First-principles data

MoPdNi2Ge2 (space group P4mm)
functional: r2SCAN meta-GGA
volume: 13.6 Å³ per atom

Cu2BiScSe4 (space group Amm2)
functional: r2SCAN meta-GGA
volume: 25.1 Å³ per atom

monoclinic Ta-Co compound TaCo$_5$ (space group C2/m, #12)
functional: SOGGA
volume: 11.2 Å³ per atom

AlZr4In5 (space group P4/mmm)
functional: r2SCAN meta-GGA
volume: 21.9 Å³ per atom

tetragonal BeMgGe$_2$P$_4$ (space group I$\bar{4}$, #82)
functional: PET-OMat-S (machine-learned potential)
volume: 20.1 Å³ per atom

triclinic PbIn$_2$HgI$_3$Cl (space group P1, #1), P1 ordering, 40% unlike pairs
functional: r2SCAN meta-GGA
volume: 37.2 Å³ per atom

triclinic C$_{14}$H$_{16}$Ag$_2$N$_6$O$_8$ (space group P$\bar{1}$, #2), at 2 GPa
functional: r2SCAN+D3(BJ)
volume: 8.9 Å³ per atom
lab value: C14H16Ag2N6O8 (P-1) at ambient pressure: volume 9.93 Å³/atom (173 K, diffraction)

orthorhombic barium lead titanium oxide BaPbTi$_2$O$_6$ (space group Amm2, #38), +1.6% uniaxial strain parallel to [010]
functional: SCAN
volume: 12.8 Å³ per atom